First-principles data

Ag2YGaGeO6 in #5, external pressure of 1.5 GPa
functional: r2SCAN meta-GGA
electron effective mass: 0.47 electron masses

Sr3Al2O6 (tristrontium aluminate) in #139, (100) in-plane biaxial strain of -1.2%
functional: LAK
hole mass (harmonic mean over directions): 1.106 m_e

L10 CoPt in #123, uniaxially strained by +0.5% along [001]
functional: DFT (PBEsol)
density of states within about 0.2 eV of the Fermi level: 1.078 states/eV per atom
mean Fermi velocity: 3.876 10⁵ m/s
spin polarisation near the Fermi level: -62.06 %
largest spin moment on one atom: 1.838 μB
energy relative to the unstrained cell: 0.150 meV/atom
uniaxial stress, positive in tension: 1.209 GPa
expt.: CoPt (P4/mmm): ordered moment = 1.7 μB (for Co, on a powder)

NaTaF6 (sodium hexafluorotantalate) in #132
functional: DFT (PBEsol)
volume: 14.1 Å³ per atom

zirconium tin platinum sulfide (ZrSnPtS6) in #163
functional: r2SCAN+rVV10
volume: 22.3 Å³ per atom

CdB2GeO6 in R-3
functional: RPA@r2SCAN
formation energy: -2.17 eV per atom

Ga4B3As7 in R3m, +1% biaxial strain in the (0001) plane
functional: GW (G0W0@r2SCAN)
theoretical band gap: 0.88 eV

C4H8CuN2O4 in #14, external pressure of 2 GPa
functional: r2SCAN+D3(BJ)
remark: doubtful
hole mass (harmonic mean over directions): 3.643 m_e

KNaPH in #156, uniaxially strained by +1.5% along [11-20]
functional: DFT (PBEsol)
electron effective mass: 0.27 electron masses

strontium calcium oxide (SrCa3O4) in #221
functional: SevenNet-l3i5 (machine-learned potential)
formation energy: -2.86 eV per atom

scandium titanium zinc nitride (Sc2TiZnN) in #123, uniaxially strained by -4.5% along [001]
functional: DFT-LDA
density of states within about 0.2 eV of the Fermi level: 0.703 states/eV per atom
energy relative to the unstrained cell: 31.52 meV/atom
uniaxial stress, positive in tension: -15.11 GPa

molybdenum tungsten oxide (Mo3WO12) in #8, (001) in-plane biaxial strain of +3%
functional: GLLB-SC
theoretical smallest direct gap: 3.783 eV

cadmium copper oxide (CdCu3O4) in #223
functional: r2SCAN meta-GGA
theoretical band gap: 0.00 eV

Hf2MnIn intermetallic in #123
functional: r2SCAN meta-GGA
elastic constant C13: 113.3 GPa
elastic constant C33: 143.4 GPa
elastic constant C44: 71.77 GPa
Poisson's ratio (Hill average): 0.306
longitudinal speed of sound in a polycrystal: 4.235 km/s
transverse speed of sound in a polycrystal: 2.237 km/s

In3GaBN5 in #160
functional: PET-OMat-S (machine-learned potential)
remark: without LO-TO splitting
highest zone-center phonon: 1114 cm⁻¹

Ga4Al2As3Sb3 in #156
functional: SG4
shear modulus (Hill average): 31.92 GPa
Young's modulus (Hill average): 81.38 GPa
elastic constant C11: 106.5 GPa
elastic constant C12: 40.40 GPa
elastic constant C13: 32.14 GPa
elastic constant C33: 119.5 GPa

Zr3O in R-3c, +1% biaxial strain in the (11-20) plane
functional: r2SCAN meta-GGA
strain normal to the (11-20) plane: -0.955 %

A15 V3Au in #223, uniaxially strained by +1% along [001]
functional: HSEsol
density of states within about 0.2 eV of the Fermi level: 0.629 states/eV per atom

RbZnBi intermetallic in #129
functional: r2SCAN meta-GGA
volume: 33.2 Å³ per atom

Mn3Si (trimanganese silicide) in #194
functional: HSE06 hybrid DFT
remark: not the ground state
density of states within about 0.2 eV of the Fermi level: 0.289 states/eV per atom
spin polarisation near the Fermi level: -5.27 %
largest spin moment on one atom: 3.281 μB
expt.: Mn3Si (DO3, Fm-3m): ordered moment = 1.7 μB (for Mn, B site, neutron diffraction)

SnSb2O6 in #15, (001) in-plane biaxial strain of -2.4%
functional: r2SCAN meta-GGA
remark: doubtful: two programs disagree under PBEsol
shortest distance from O to its first shell of neighbours: 1.890 Å

BiOF in R-3m
functional: HSE06+D3
remark: doubtful
hole mass (harmonic mean over directions): 1.604 m_e

lanthanum tantalum niobium oxide (La2TaNbO8) in #5
functional: r2SCAN meta-GGA
remark: doubtful
hole mass (harmonic mean over directions): 1.949 m_e

TaCu5 in P-62m
functional: EAM (force field)
volume: 12.4 Å³ per atom